{"formula": "rock-salt ZrN", "sg": "Fm-3m", "case": "(001) surface, 9.1 Å film", "xc": "r2SCAN+SOC", "calculated band gap [eV]": 0.00, "observed": "bulk ZrN (Fm-3m): band gap 0 eV (a metal, no gap)"}
{"formula": "In3Ga2Al3As8", "sg": "Cm", "case": "Se substituting for As (site 4 of 8), 1 in 24", "xc": "r2SCAN", "remark": "doubtful", "substitution energy [eV]": 0.37}
{"formula": "Hf1 Ni1 Pt1 Zn1", "sg": "I-4m2, no. 119", "case": "neutral Ni on the Pt site, periodic cell with 32 atoms", "xc": "SG4", "density of states within about 0.4 eV of the Fermi level [states/eV per atom]": 0.502}
{"formula": "HfZrCr4", "sg": "F-43m", "case": "V substituting for Cr, 1 in 16", "xc": "BEEF-vdW", "density of states within about 0.4 eV of the Fermi level [states/eV per atom]": 0.882}
{"formula": "Y3CuAl5", "sg": "P-62m", "case": "(10-10) surface, 18.1 Å film", "xc": "vdW-DF3-opt1", "remark": "doubtful: it includes the strain energy of another functional's geometry", "surface energy [J/m²]": 1.45}
{"formula": "Al4 Cu1 Ti2", "sg": "R3m, no. 160", "xc": "PBEsol", "remark": "without LO-TO splitting", "highest zone-center phonon [cm⁻¹]": 334}
{"formula": "C1 O1 Rb1", "sg": "Fmmm, no. 69", "xc": "HSE06", "density [g/cm³]": 3.308, "mean distance to the nearest neighbour [Å]": 1.777, "mean distance from Rb to its 9 nearest neighbours [Å]": 3.041}
{"formula": "SnBiSbTe4", "sg": "P2/m", "xc": "rVV10", "remark": "doubtful: the gap is so narrow that the bands may be inverted", "hole mass (harmonic mean over directions) [m_e]": 0.078}
{"formula": "Hf2TiNbSi8", "sg": "C222", "case": "neutral Si vacancy (next to 2 Hf, 9 Si and 3 Ti), 36-atom cell", "xc": "r2SCAN", "mean outward shift of the defect site's first shell of neighbours [Å]": -0.093, "largest shift of a host atom [Å]": 1.158}
{"formula": "Ta1 W5(110) slab", "sg": "C2/m, no. 12", "case": "d_slab = 12.0 Å", "xc": "HSE06", "calculated band gap [eV]": 0.00}
{"formula": "Cd1 Cu6 Ga2 Mg3", "sg": "P3m1, no. 156", "xc": "SevenNet-l3i5 (machine-learned potential)", "shear modulus (Hill average) [GPa]": 26.30, "Young's modulus (Hill average) [GPa]": 72.17, "highest zone-centre vibration of the computed cell [cm⁻¹]": 274.5, "energy of mixing from Mg2Cu3Ga and Cd2Cu3Ga in the P63/mmc structure [meV/atom]": -5.648, "Poisson's ratio (Hill average)": 0.372, "longitudinal speed of sound in a polycrystal [km/s]": 4.460}
{"formula": "Cd2 Mg1 S4 Zn1(11-20) slab", "sg": "R3m, no. 160", "case": "d_slab = 6.0 Å", "xc": "WC", "calculated band gap [eV]": 2.39}
{"formula": "Al1 As1 In5 N5", "sg": "P3m1, no. 156", "case": "Zn at the Al position, site fraction 1/4", "xc": "r2SCAN+rVV10", "remark": "doubtful: the moment doesn't fit the electron count, so bands are partly filled on this k-mesh", "net spin moment of the cell [μB]": 0.553, "largest spin moment on one atom [μB]": 0.029}
{"formula": "Fr2Se", "sg": "Fm-3m", "case": "(110) surface, 8.9 Å film", "xc": "GAM", "electron affinity [eV]": 2.30}
{"formula": "PtTe", "sg": "R-3m", "xc": "r2SCAN+D3(BJ)", "density of states within about 0.4 eV of the Fermi level [states/eV per atom]": 0.420}
{"formula": "Co3 Mn1(0001) slab", "sg": "R-3m, no. 166", "case": "d_slab = 15.8 Å", "xc": "PBEsol", "remark": "doubtful", "mean distance to the nearest neighbour [Å]": 2.407, "distance between the film's outermost nuclei [Å]": 13.77, "shortest distance between two atoms [Å]": 2.402}